Computed values

Mn$_3$Fe$_3$Si$_2$P (P-62m, no. 189) was studied in PBE, where its computed band gap equals 0.00 eV.
Within PBE linear response, mean field, MnNiAs (P4/nmm, no. 129) (transition: Néel) is found to have a mean-field Néel temperature by linear response of 828 K.
Within HSE06, Rb$_2$Pb$_2$S$_3$ (C2/c, no. 15) is found to have a computed least direct gap of 2.54 eV.
Within r²SCAN, half-Heusler TiNiPb (F-43m, no. 216) is found to have a shear modulus of 62 GPa and a Young's modulus of 159 GPa.
K$_2$ZnPdF$_6$ (Fm-3m, no. 225) was studied in r²SCAN, where its net moment equals 0.00 μB/atom.
Within r²SCAN, ceria (CeO$_2$) (Fm-3m, no. 225) is found to have a bulk modulus of 192 GPa. When it is measured, the bulk modulus is 202 GPa (cubic fluorite, high-pressure powder XRD).
Rb$_2$LiVF$_6$ (Fm-3m, no. 225) was studied in r2SCAN+U, where its energy of formation equals -3.20 eV/atom.
Within r2SCAN+U, Cs$_2$MnBrCl$_4$ (P4/mmm, no. 123) is found to have a density of 3.15 g/cm³ and an energy above competing phases of 42 meV/atom.
Within PBE, SiNCl (Pca2$_1$, no. 29) is found to have a net moment of 0.00 μB/atom.
FrLaS2 (R3m) was studied in r2SCAN+rVV10, where its energy of formation equals -2.13 eV/atom.
NaGeVO$_4$ (Pnma, no. 62) was studied in r2SCAN+U, where its volume equals 12.5 Å³/atom.
Mg$_2$Ti$_3$F$_{15}$ (P2/m, no. 10) was studied in r²SCAN, where its density equals 2.64 g/cm³, its energy above competing phases equals 46 meV/atom, its cohesive energy equals 5.23 eV/atom and its states at Fermi level equals 0.14 per eV per atom.
LiI (P6$_3$/mmc, no. 194) was studied in r²SCAN, where its volume equals 27.1 Å³/atom. Experimentally, LiI (Fm-3m) has a volume of 27.00 Å³/atom (diffraction).
Within r²SCAN, BaPd$_2$Pb$_3$ (P6/mmm, no. 191) is found to have an energy of formation of -0.41 eV/atom.
Within HSE06, ordered Zr$_{0.5}$Ti$_{0.5}$O$_2$ (P2/c, no. 13) is found to have a computed band gap of 4.44 eV. Experimentally, Zr0.5Ti0.5O2 (alloy, Pbcn) has a band gap of 3.65 eV (diffuse reflectance at room temperature).
CuGaS$_2$ (Pna2$_1$, no. 33) was studied in PBE, where its energy of formation equals -0.58 eV/atom.
Within G0W0 with spin-orbit coupling, 6H-PbI2 (P3m1) is found to have a computed band gap of 2.61 eV. In experiments on PbI2 (hexagonal, P-3m1), the band gap is 2.3 eV (300 K, direct).
Within r2SCAN+U, Rb$_2$CuNiF$_6$ (P4/mbm, no. 127) is found to have a largest atomic moment of 1.74 μB, a magnetisation of 0.00 T and a lead of parallel spins over the best other order of -44 meV per magnetic atom.
Within r2SCAN+rVV10, cubic NO$_2$ (Im-3, no. 204) is found to have a density of 2.09 g/cm³, an energy above competing phases of -64 meV/atom and a cohesive energy of 3.73 eV/atom. In the lab, it shows a density of 1.979 g/cm³ (solid, 78 K).
Within PBE, LaFeO$_4$ (Cmc2$_1$, no. 36) is found to have a volume of 12.1 Å³/atom.
Ag2SiTe3 (Imm2) was studied in r2SCAN+rVV10, where its density equals 5.79 g/cm³, its energy above competing phases equals 40 meV/atom, its cohesive energy equals 3.16 eV/atom and its states at Fermi level equals 0.12 per eV per atom.
anatase (TiO$_2$) was studied in an optimally tuned hybrid (PBE-based), where its computed excess of the least direct gap over the band gap, by the optimally tuned hybrid equals 0.34 eV, its tuned share of exact exchange at short range equals 20.7 % and its spread of the Wannier function that it's tuned on equals 1.12 Å².
Within PET-MAD corrected by r2SCAN, by classical dynamics at 300 K, orthorhombic LaTaO$_4$ (temperature: 1200) is found to have a linear thermal expansion at 300 K in dynamics under a potential corrected by DFT of 8.1 10⁻⁶/K.
K$_2$Sr(O$_2$)$_2$ (I-42d, no. 122) was studied in DD-r2SCANH with spin-orbit coupling, where its computed band gap equals 6.41 eV.
SiS$_2$OF$_6$ (P1, no. 1) was studied in r2SCAN+rVV10, where its computed band gap equals 3.37 eV.
Within r²SCAN, Ti$_3$O (P6$_2$22, no. 180) is found to have an energy of formation of -1.49 eV/atom.
Within r²SCAN, RuTaO$_4$ (Cmmm, no. 65) (remark: the magnetic order is undecided) is found to have a largest atomic moment of 0.67 μB, a magnetisation of 0.18 T, a size of the spin polarisation at Fermi level of 80 % and a lead of parallel spins over the best other order of 1 meV per magnetic atom.
Within r²SCAN, CuCl$_2$ (Pbca, no. 61) is found to have a volume of 22.3 Å³/atom. As measured, CuCl2 (C2/m) has a volume of 21.92 Å³/atom (diffraction).
VRhGe (Pnma, no. 62) was studied in r²SCAN, where its energy of formation equals -0.53 eV/atom.
YFe$_4$Si$_2$ (Pnnm, no. 58) was studied in r²SCAN, where its largest atomic moment equals 2.58 μB, its magnetisation equals 1.07 T, its size of the spin polarisation at Fermi level equals 24 % and its lead of parallel spins over the best other order equals 8 meV per magnetic atom.
Within PBE, Li2SiO3 (Cmc21) is found to have a bulk modulus of 74 GPa.
Within r2SCAN+U, NiFeF$_6$ (P-1, no. 2) is found to have an energy of formation of -2.22 eV/atom.